[rVV10] AuSb2S2 in P21/m, isolated sheet, 2 layers (remark: doubtful): work function = 5.33 eV
[GGA-PBEsol] Ba3Cu2O5 (barium copper oxide), slab cut parallel to the (010) plane, about 8 Å thick (on the ordered crystal's own axes), with Ca for the outermost Ba (remark: doubtful): work function = 3.39 eV
[MGGAC] Fe3N2 in Pnma, (001) surface, 22.0 Å film: work function = 4.60 eV
[HSE] BaSrCu2Si2, (11-20) film, about 8 Å thick (remark: doubtful: this k-mesh is coarse for a metal): work function = 3.19 eV
[optB88-vdW] TaWGe (tantalum tungsten germanide) in P-62m, (10-10) facet, 12.2 Å film: work function = 4.75 eV
[r2SCAN+rVV10] YbNi4As2 in P42/mnm, (001) surface, 9.2 Å film: work function = 4.25 eV
[r²SCAN] intermetallic ZrPd4Al3(10-10) in R-3m, 5.0 Å film: work function = 4.34 eV
[rev-vdW-DF2] bcc V(10-11), 10.2 Å film: work function = 4.94 eV; vs measured: V (Im-3m): work function 4.3 eV
[r2SCAN+SOC] intermetallic Sc2Cu2Bi(101) in P4/mbm, 5.0 Å film: work function = 3.32 eV
[r2SCAN+SOC] Ti2WSi2 (titanium tungsten silicide) in P4/mbm, (100) facet, 9.7 Å film: work function = 4.31 eV
[HSE] intermetallic Ca2Pt2Cd, slab cut parallel to the (010) plane, about 9 Å thick (remark: doubtful): work function = 3.28 eV
[optB88-vdW] Ti6GaN, (11-20) film, about 12 Å thick (on the ordered crystal's own axes): work function = 3.82 eV
[mBEEF] LiRuO3 (lithium ruthenium oxide) in P21/m, (001) facet, 7.1 Å film: work function = 6.21 eV
[BLYP] Ca3IrAl3Si2, (10-10) film, about 12 Å thick (on the ordered crystal's own axes), with Ba for the outermost Ca: work function = 1.07 eV
[r²SCAN] HfPtNiZn in I-4m2, (100) surface, 9.9 Å film: work function = 4.35 eV
[MVS] intermetallic Mg3Ga, slab cut parallel to the (111) plane, about 12 Å thick, with In for the outermost Ga (remark: doubtful: the run may have ended in a false, metastable or unconverged electronic or spin state): work function = 3.78 eV